Task: estimate the PBE+D3(BJ) result for Sn2W2S7Se [P3m1].
Answer: density 6.339 g/cm³, mean distance to the nearest neighbour 2.511 Å, lattice constant a 3.376 Å, lattice constant c 24.11 Å and mean distance from the W site to its 6 nearest neighbours 2.484 Å

Q: What does DFT (r2SCAN) give for NaBaSnBiO6 [F-43m]?
A: The density is 6.891 g/cm³, the mean distance to the nearest neighbour is 2.225 Å, the lattice constant a is 8.257 Å and the mean distance from the Sn site to its 6 nearest neighbours is 2.047 Å.

Task: estimate the DFT (PBE) result for tetragonal HfSi5N8 [I-4].
Answer: density 4.775 g/cm³, mean distance to the nearest neighbour 1.768 Å, lattice constant a 6.712 Å, lattice constant c 6.654 Å and mean distance from the Hf site to its 4 nearest neighbours 2.001 Å

Experimentally, RuAl (Pm-3m) has a density of 7.87 g/cm³ (CsCl type (B2), theoretical density) and a = 2.992 Å (diffraction).
Task: estimate the DFT (PBEsol) result for B2 RuAl [Pm-3m].
Answer: density 8.072 g/cm³, mean distance to the nearest neighbour 2.577 Å, lattice constant a 2.975 Å and mean distance from the Al site to its 8 nearest neighbours 2.577 Å

Task: estimate the DFT (PBE) result for rhombohedral ScInO3 [R3c].
Answer: density 5.464 g/cm³, mean distance to the nearest neighbour 2.095 Å, lattice constant a 5.467 Å, lattice constant c 14.64 Å and mean distance from the In site to its 6 nearest neighbours 2.226 Å

Task: estimate the DFT (PBEsol) result for B2 AuZn [Pm-3m] (-3.6% biaxial strain in the (001) plane).
Answer: density 14.22 g/cm³, mean distance to the nearest neighbour 2.718 Å, shortest distance from Zn to its first shell of neighbours 2.718 Å, longest distance from Zn to its first shell of neighbours 2.718 Å and strain normal to the (001) plane 7.596 %

Task: estimate the DFT (PBEsol) result for orthorhombic HgCdSeTe [Amm2].
Answer: density 8.146 g/cm³, mean distance to the nearest neighbour 2.746 Å, lattice constant a 5.584 Å, lattice constant b 5.687 Å, lattice constant c 6.671 Å and mean distance from the Cd site to its first shell of neighbours 2.654 Å

Q: What does DFT (PBEsol) give for orthorhombic CrMoN2 [Pmm2]?
A: The density is 8.194 g/cm³, the mean distance to the nearest neighbour is 2.076 Å, the lattice constant a is 2.707 Å, the lattice constant b is 2.767 Å, the lattice constant c is 4.761 Å and the mean distance from the Cr site to its 6 nearest neighbours is 2.065 Å.

Task: estimate the DFT (PBE) result for orthorhombic NaTl [Cmmm].
Answer: density 6.552 g/cm³ and mean distance to the nearest neighbour 3.389 Å

Q: What does DFT (PBE) give for tetragonal SmTiO2S [P4/mmm]?
A: The density is 5.723 g/cm³, the mean distance to the nearest neighbour is 2.234 Å, the lattice constant a is 3.962 Å, the lattice constant c is 4.849 Å and the mean distance from the Sm site to its 12 nearest neighbours is 3.021 Å.

In the lab, TiAl3 (I4/mmm) shows a density of 3.35 g/cm³ and a = 3.83, c = 8.57 Å (D022).
Q: What does DFT (PBE) give for D022 TiAl3 [I4/mmm]?
A: The density is 3.358 g/cm³, the mean distance to the nearest neighbour is 2.719 Å, the lattice constant a is 3.846 Å, the lattice constant c is 8.613 Å and the mean distance from the Ti site to its 12 nearest neighbours is 2.831 Å.

As measured, unstrained AgF (Fm-3m) has a density of 7.076 g/cm³ (293 K).
Q: What does DFT (PBE) give for rock salt AgF [Fm-3m] (+2.25% biaxial strain in the (001) plane)?
A: The density is 6.576 g/cm³, the mean distance to the nearest neighbour is 2.432 Å, the shortest distance from Ag to its first shell of neighbours is 2.432 Å, the longest distance from Ag to its first shell of neighbours is 2.566 Å and the strain normal to the (001) plane is -3.073 %.